Calculated properties

Task: estimate the PBE0@PBE result for ilmenite ZnSnO3 (-1% [0001] uniaxial strain).
Answer: theoretical E_gap 4.0 eV
Experimentally, unstrained ZnSnO3 (R-3) has a band gap of 3.7 eV (powder, optical absorption).

Q: What does PBEsol give for TaAs2 (C2/m, No. 12) (-1% biaxial strain parallel to (001))?
A: The total energy per atom referenced to zero strain is 3.657 meV atom⁻¹ and the average of the two in-plane principal stresses (tension taken as positive) is -3.305 GPa.

Q: What does r2SCAN give for Hf2Fe7 (C2/m) (+2.25% shear strain between [100] and [010])?
A: The average nearest-neighbor distance ⟨dNN⟩ is 2.513 angstrom, the min. Fe–1NN distance is 2.393 angstrom and the d_max from Fe to its first coordination shell is 2.872 angstrom.

Q: What does LDA (VWN) give for TiAu2Zn (P4/mmm) (on the lattice of TiAu2Al)?
A: The net spin moment is 0.0 μ_B/atom.

Task: estimate the r2SCAN result for Ga (R-3m, No. 166).
Answer: volume 22 Å³/atom
As measured, Ga (Cmcm) has a volume of 18.63 Å³/atom (220 K, diffraction).

Q: What does r2SCAN give for kesterite-type Cu2ZnGeTe4 (+0.5% [001] uniaxial strain)?
A: The a-axis lattice constant is 6.012 angstrom, the unit cell dimension c is 12.05 angstrom, the mass per unit volume is 5.913 g/cc, the average nearest-neighbor distance ⟨dNN⟩ is 2.581 angstrom, the min. Te–1NN distance is 2.556 angstrom and the d_max from Te to its first coordination shell is 2.647 angstrom.
In the lab, unstrained Cu2ZnGeTe4 (stannite, I-42m) shows a density of 6.067 g/cm³ (300 K, X-ray).

Q: What does SCAN+rVV10 give for LaYO3 (R-3, No. 148) (at p = 6 GPa)?
A: The volume is 15 Å³/atom.

Q: What does HSE06 give for BaTl2Se2O8 (R-3m, No. 166) (shear strain of +1.8% between the [0001] and [11-20] directions)?
A: The theoretical E_gap is 5.5 eV.

Task: estimate the rSCAN result for In2Al4As5Sb (P3m1, No. 156) (+1% biaxial strain parallel to (0001)).
Answer: volume 26 Å³/atom

Task: estimate the rev-vdW-DF2 result for Pt (R-3m, No. 166).
Answer: bulk modulus B0 259 GPa
When Pt (Fm-3m) is measured, the bulk modulus is 278.3 GPa (300 K).

Task: estimate the HSE06 result for TlNO2 (P3121).
Answer: a-axis lattice constant 5.684 angstrom, unit cell dimension c 7.499 angstrom, mass per unit volume 5.944 g/cc, average nearest-neighbor distance ⟨dNN⟩ 1.663 angstrom, min. Tl–1NN distance 2.897 angstrom and d_max from Tl to its first coordination shell 3.326 angstrom
Experimentally, it has a = 5.549, c = 7.323 Å (neutron powder diffraction). Experimentally, TlNO2 (CsCl type, Pm-3m) has a density of 5.7 g/cm³ (single crystal, displacement in xylene).

Q: What does PBEsol give for Ba2PbTiO6 (Fm-3m, No. 225) (+1% biaxial strain parallel to (001))?
A: The volume is 14 Å³/atom.

Task: estimate the HSE06+D3(BJ) result for Mo3VS8 (P-6m2, No. 187) (+0.75% biaxial strain parallel to (0001)).
Answer: maximum local spin moment 1.128 μB

Task: estimate the HSE06 result for Sr2Bi2O7 (C2/m, No. 12).
Answer: theoretical E_gap 2.8 eV

Task: estimate the HSE06 result for Mn3Co4Sn2 (P-3m1, No. 164) (remark: doubtful).
Answer: formation enthalpy -0.2 eV atom⁻¹

Task: estimate the PBEsol result for YCuTe2 (P-3m1, No. 164).
Answer: G_Hill 26.62 GPa, VRH-averaged elastic modulus E 70.06 GPa, elastic stiffness coefficient c11 95.99 GPa, elastic stiffness coefficient c12 38.10 GPa, elastic stiffness coefficient c13 46.02 GPa and elastic stiffness coefficient c33 124.7 GPa

Q: What does HSE06+D3(BJ) give for HgF (F-43m) (remark: doubtful: it includes the strain energy of another functional's geometry)?
A: The total energy with respect to the I4/mmm structure is 506.4 meV atom⁻¹.

Q: What does r²SCAN+rVV10 give for MgLa2 (I4/mmm)?
A: The theoretical E_gap is 0.0 eV.

Q: What does MS2 give for Ca3Nb2O8 (R-3m)?
A: The volume is 15 Å³/atom.

Task: estimate the SevenNet-l3i5 (machine-learned potential) result for KBiNb2O6 (I-42m, No. 121).
Answer: lowest optical-branch frequency at the BZ center (negative for an imaginary mode) -80.45 cm-1

Task: estimate the HSE06 result for KHF2 (P63/mmc) (remark: doubtful: two programs disagree under PBEsol).
Answer: elastic stiffness coefficient c33 46.81 GPa, Voigt-Reuss-Hill Poisson ratio ν_VRH 0.385, isotropic aggregate VS 1.728 km/s and Debye temperature derived from elastic moduli 224.2 K

Task: estimate the MACE-MPA-0 (machine-learned potential) result for Hf2Ti2Ge3 (C2/m).
Answer: bulk modulus B0 135 GPa

Q: What does optPBE-vdW give for Fe3Se4 (Fd-3m) (remark: not the ground state)?
A: The net spin moment is 0.7 μ_B/atom.
Experimentally, Fe3Se4 (ordered NiAs type, C2/m) has a saturation moment per atom of 0.0986 μB.

Q: What does LAK give for CoAu4Cu5 (P3m1, No. 156)?
A: The net spin moment is 0.2 μ_B/atom.